First-principles data

MS2 gives alpha-BiB3O6 (space group C2) a computed least direct gap of 4.55 eV.

PBE+D3 predicts that orthorhombic AgVO₂(IO₃)₂ (space group Pccn, orthorhombic) has a computed least direct gap of 1.22 eV.

PBE0 predicts that gaspéite (NiCO₃) has a computed least direct gap of 6.21 eV.

PBE0 gives CsBi3Se5 (space group Pnma) (on the r2SCAN+rVV10 structure) a computed least direct gap of 2.15 eV.

r²SCAN gives SrCu2O2 (space group I41/amd) a computed least direct gap of 2.08 eV. As measured, SrCu2O2 (I41/amd) has a band gap of 3.3 eV (298 K).

B3LYP predicts that triclinic TlSbS₂ (geometry: r2SCAN-rVV10) (remark: it relaxed far from the starting structure) has a computed least direct gap of 2.36 eV. In the lab, it shows a smallest direct gap of 1.69 eV (300 K, reflectivity).

G₀W₀@r²SCAN predicts that alpha-SrAl₂O₄ (with r2SCAN cell and atomic positions) has a computed least direct gap of 7.44 eV. Experimentally, it has an optical gap of 6.5 eV (onset of fundamental absorption in VUV spectra).

BLYP predicts that c-BN has a computed least direct gap of 8.79 eV. Experiment gives BN (hexagonal (layered), P63/mmc) a smallest direct gap of 6.42 eV (film, 300 K, photocurrent excitation spectroscopy).

r²SCAN0 predicts that monoclinic Pr₂Te₄O₁₁ (space group C2/c, monoclinic) (with r2SCAN cell and atomic positions) (remark: 4f levels left out) has a computed least direct gap of 5.86 eV.

HSE06+D3 predicts that vacancy-ordered double perovskite Rb2SnBr6 (space group Fm-3m) has a computed least direct gap of 2.29 eV.

evGW0 predicts that monoclinic Li₂MoO₃(TeO₃) (space group P2₁/c, monoclinic) (with r2SCAN cell and atomic positions) has a computed least direct gap of 5.65 eV.

HISS gives orthorhombic SiSe2 (space group Ibam) (on the r2SCAN+rVV10 structure) a computed least direct gap of 3.25 eV.

r²SCANh predicts that Tl2CeP2S7 (space group P21/c) has a computed least direct gap of 2.74 eV.

r²SCAN0 gives monoclinic Rb₂CO₃ (space group P2₁/c, monoclinic) a computed least direct gap of 6.35 eV.

PBE0 predicts that cubic BSb has a computed least direct gap of 4.25 eV.

DD-r²SCANH with spin-orbit coupling predicts that anti-ReO3 Cu₃N (with r2SCAN cell and atomic positions) has a computed least direct gap of 1.30 eV. When Cu3N (Pm-3m) is measured, the smallest direct gap is 1.79 eV (direct Tauc gap, N-rich film sputtered in pure N2 at 3.5 Pa, surface oxidised, transmission).